{"formula": "hcp Hf", "sg": "P63/mmc", "xc": "r2SCAN meta-GGA", "remark": "without LO-TO splitting", "highest Γ-point phonon frequency [cm-1]": 93}
{"formula": "Hf2SnO6", "sg": "I4/mmm, tetragonal", "case": "4 GPa", "xc": "HSE06@PBE", "calculated VBM–CBM gap [eV]": 3.25}
{"formula": "Al2InN3", "sg": "I4/mmm, tetragonal", "xc": "DFT (PBE)", "enthalpy of formation [eV/atom]": -0.48}
{"formula": "CoSb6Te2", "sg": "P-62m, hexagonal", "case": "3 GPa", "xc": "DFT-LDA", "D(E_F) [states/eV per atom]": 0.627}
{"formula": "alpha-scandium", "case": "3 GPa", "xc": "DFT (PBE)", "volume change [%]": -4.957}
{"formula": "Pb4SnSe5", "sg": "I4/mmm, tetragonal", "case": "+1.5% (001) biaxial strain", "xc": "GFN1-xTB (tight binding)", "average volume per atom [A^3/atom]": 26.0}
{"formula": "ZrSi2O6", "sg": "C222", "case": "at 3 GPa", "xc": "HSE06 hybrid DFT", "calculated VBM–CBM gap [eV]": 6.80}
{"formula": "Sn4SiC3", "sg": "P3m1, trigonal", "xc": "r2SCAN meta-GGA", "remark": "doubtful: it includes the strain energy of another functional's geometry", "enthalpy of formation [eV/atom]": 1.15}
{"formula": "Sc2Se2Te", "case": "2D sheet, +2.4% in-plane biaxial strain", "xc": "PBE+SOC", "hole effective mass (harmonic mean over directions) [mₑ]": 0.173, "elastic strain energy [meV/atom]": 9.209, "avg. in-plane σ_2D (tension > 0) [N/m]": 2.127}
{"formula": "PdNiCo2Sn4", "sg": "P-3m1, trigonal", "xc": "vdW-DF-C09", "enthalpy of formation [eV/atom]": -0.15}
{"formula": "Sr2RuSnO6", "sg": "I4/m, tetragonal", "case": "-1.6% (001) biaxial strain", "xc": "DFT (PBEsol)", "lattice strain Δd/d_0 of the (001) planes [%]": 1.250}
{"formula": "ScN (scandium nitride)", "sg": "P63/mmc, hexagonal", "xc": "optB88-vdW", "calculated E_g^dir [eV]": 1.182, "experiment": "ScN (rock-salt, Fm-3m): smallest direct gap = 2.1 eV"}
{"formula": "SnHfS3", "sg": "Pnma, orthorhombic", "case": "uniaxial [010] strain of -1%", "xc": "HSEsol", "calculated E_g^dir [eV]": 1.419}
{"formula": "MoSTe", "sg": "R3m, rhombohedral", "case": "+2.4% (0001) biaxial strain", "xc": "GW (G0W0 from PBEsol)", "calculated E_g^dir [eV]": 1.535}
{"formula": "TaO2F", "sg": "P42/mmc", "case": "-2.4% biaxial strain in the (100) plane", "xc": "DFT-LDA", "elastic strain energy [meV/atom]": 35.92, "direction-averaged in-plane stress σ_ip (positive for tension) [GPa]": -17.63}
{"formula": "Mn3IrN", "sg": "P-4m2, tetragonal", "xc": "DFT (PBEsol)", "density of states within about 0.4 eV of the Fermi energy [states/eV per atom]": 0.662, "maximum local spin moment [Bohr magnetons]": 2.365}
{"formula": "GaVO4 (gallium vanadate)", "sg": "Cmmm, orthorhombic", "xc": "DFT (PBE)", "enthalpy of formation [eV/atom]": -1.98}
{"formula": "Ir2ZnB2", "sg": "I4/mmm, tetragonal", "case": "-1.2% (001) biaxial strain", "xc": "WC", "average volume per atom [A^3/atom]": 10.9, "experiment": "unstrained Ir2ZnB2 (I4/mmm): volume = 11.08 Å³/atom (diffraction)"}
{"formula": "Ca2FeMoO6", "sg": "P21/c, monoclinic", "xc": "DFT (PBE)", "remark": "doubtful", "calculated E_g^dir [eV]": 0.229}
{"formula": "Ga2NP", "sg": "P3m1, trigonal", "xc": "DFT (PBEsol)", "frequency of the lowest Γ-point optical mode (negative values denote imaginary frequencies) [cm-1]": 89.17}
{"formula": "YInAlN3", "sg": "C2/m", "xc": "DFT (PBEsol)", "frequency of the lowest Γ-point optical mode (negative values denote imaginary frequencies) [cm-1]": 107.0, "average high-frequency dielectric constant": 8.306, "long-wavelength index of refraction (isotropic average)": 2.882}
{"formula": "Hf2S2TeSe", "sg": "P3m1, trigonal", "case": "-1.2% (0001) biaxial strain", "xc": "PBE+D3(BJ)", "length of lattice vector a [Å]": 3.646, "lattice constant c [Å]": 48.98, "theoretical density [g/cc]": 7.394, "average nearest-neighbor distance [Å]": 2.605, "d_min(Se–first shell) [Å]": 2.663, "first-shell Se bond distance (max.) [Å]": 2.668}
{"formula": "PbTiO3", "sg": "Amm2", "xc": "PET-OMAD-S (machine-learned potential)", "average volume per atom [A^3/atom]": 12.4, "experiment": "PbTiO3 (P4mm): volume = 12.67 Å³/atom (158 K, diffraction)"}
{"formula": "pyrophanite (manganese titanate)", "sg": "R-3, rhombohedral", "case": "-4.5% (0001) biaxial strain", "xc": "DFT (PBEsol)", "hole effective mass (harmonic mean over directions) [mₑ]": 1.460, "maximum local spin moment [Bohr magnetons]": 4.022, "elastic strain energy [meV/atom]": 47.97, "direction-averaged in-plane stress σ_ip (positive for tension) [GPa]": -16.07, "experiment": "unstrained MnTiO3 (trigonal, R-3): ordered moment = 4.55 μB (for Mn, 4.2 K)"}
{"formula": "Sn2Pt2S7Se", "sg": "P3m1, trigonal", "xc": "DFT-LDA", "remark": "doubtful: it includes the strain energy of another functional's geometry", "enthalpy of formation [eV/atom]": -0.48}
{"formula": "delafossite copper indium oxide", "sg": "R-3m, rhombohedral", "case": "-1.6% (11-20) biaxial strain", "xc": "DFT (PBEsol)", "frequency of the lowest Γ-point optical mode (negative values denote imaginary frequencies) [cm-1]": 121.5}
{"formula": "ordered Sn0.75Ge0.25S2", "case": "2D sheet, ε_xx = +3%, other strain components zero, x ∥ shortest lattice vector", "xc": "DFT (PBEsol)", "ionization energy [eV]": 6.73}
{"formula": "CsScMo2O8", "sg": "P-3m1", "case": "+1% uniaxial strain along [1-100], other dimensions held", "xc": "HSEsol", "calculated VBM–CBM gap [eV]": 5.06}
{"formula": "perovskite potassium zinc fluoride", "sg": "Pm-3m, cubic", "xc": "r2SCAN meta-GGA", "average volume per atom [A^3/atom]": 13.3, "experiment": "volume = 13.29 Å³/atom (diffraction)"}
{"formula": "cubic indium arsenide", "sg": "F-43m, cubic", "case": "uniaxial [111] strain of +0.75%", "xc": "PBE0", "calculated E_g^dir [eV]": 0.351, "experiment": "unstrained InAs (F-43m): band gap = 0.36 eV"}
{"formula": "NbP (niobium phosphide)", "sg": "P-6m2, hexagonal", "xc": "PW91", "density of states within about 0.2 eV of the Fermi energy [states/eV per atom]": 0.277}
{"formula": "Co2Ni2GeSi3", "sg": "Pm, monoclinic", "case": "uniaxial [001] strain of +2%", "xc": "DFT (PBEsol)", "length of lattice vector a [Å]": 5.231, "unit cell dimension b [Å]": 3.103, "lattice constant c [Å]": 5.903, "theoretical density [g/cc]": 6.795, "average nearest-neighbor distance [Å]": 2.276, "d_min(Si–first shell) [Å]": 2.242}